## triclinic Ti3ScO6 (P1, No. 1)
r2SCAN+U results
calculated energy band gap: 1.1 eV

## MgAl2SbAsSe4 (P3m1)
vdW-DF3-opt2 results
atomic volume: 26 A^3/atom

## tetragonal CuSrLiGeSe4 (I-4, No. 82)
r2SCAN+rVV10 results
G: 21 GPa
tensile modulus: 54 GPa

## Hg3Bi2P4 (Cm)
r2SCAN+rVV10 results
atomic volume: 25 A^3/atom

## monoclinic MgCaGe2 (P21/c, No. 14)
r2SCAN meta-GGA results
E_form: -0.4 eV/atom

## MgGeO3 (Cc)
r2SCAN meta-GGA results
bulk modulus B: 80 GPa
expt.: MgGeO3 (ilmenite, R-3): bulk modulus 195 GPa

## orthorhombic HfGaSbO6 (Pna21, No. 33)
PET-MAD, harmonic, on a structure that the potential relaxed and DFT didn't results
lowest zone-center optical phonon frequency (MLIP, imaginary shown as negative): 72 cm^-1
highest Γ-point phonon frequency without LO-TO splitting (machine-learning potential): 799 cm^-1
minimum phonon frequency over cell-doubling q-points with a machine-learned interatomic potential (negative values denote imaginary frequencies): 44 cm^-1
imaginary soft-mode frequency from an ML potential (most negative value, 0 if none): 0 cm^-1
maximum phonon frequency (machine-learning potential): 804 cm^-1
average phonon frequency from a machine-learning interatomic potential: 394 cm^-1

## trigonal Sn3AlAg2Ge3 (P-3m1, No. 164)
PET-MAD, harmonic, on a structure that the potential relaxed and DFT didn't results
lowest zone-center optical phonon frequency (MLIP, imaginary shown as negative): 6 cm^-1
highest Γ-point phonon frequency without LO-TO splitting (machine-learning potential): 262 cm^-1
minimum phonon frequency over cell-doubling q-points with a machine-learned interatomic potential (negative values denote imaginary frequencies): -38 cm^-1
imaginary soft-mode frequency from an ML potential (most negative value, 0 if none): -38 cm^-1
maximum phonon frequency (machine-learning potential): 303 cm^-1